First-principles data

PBE+D3(BJ)-ATM gives monoclinic ZrSiO$_{4}$ in P2$_{1}$/c, No. 14 a theoretical min. direct gap of 2.774 eV. PBEsol gives rhombohedral ordered Al$_{0.5}$In$_{0.5}$GaS$_{3}$ in R3, No. 146 (+1.8% shear, axes [0001] and [1$\bar{1}$00]) a theoretical min. direct gap of 1.130 eV. HSE06@PBE gives orthorhombic Bi$_{2}$WO$_{6}$ in Cmce, No. 64 (uniaxially strained by +2% along [001]) a theoretical min. direct gap of 2.030 eV. LDA predicts that rhombohedral ordered Mg$_{0.2}$Zn$_{0.8}$O in R$\bar{3}$m, No. 166 has a theoretical min. direct gap of 1.402 eV. Measurements on Mg0.2Zn0.8O (alloy, Fm-3m) find a smallest direct gap of 4.73 eV (film, abstract says band gap). WC gives In3P2As in P3m1 (-2% biaxial strain in the (0001) plane) a theoretical min. direct gap of 0.177 eV. r2SCAN+rVV10 predicts that orthorhombic BiSbS$_{2}$I$_{2}$ in Pmn2$_{1}$, No. 31 (uniaxially strained by +0.5% along [100]) has a theoretical min. direct gap of 1.909 eV. PBE predicts that monoclinic Sc$_{4}$InB$_{2}$N$_{7}$ in Cm, No. 8 ((001)-plane biaxial strain: +1%) has a theoretical min. direct gap of 1.022 eV. RPBE predicts that orthorhombic ordered Mg$_{0.4}$Hg$_{0.6}$Te in Imm2, No. 44 has a theoretical min. direct gap of 0.518 eV.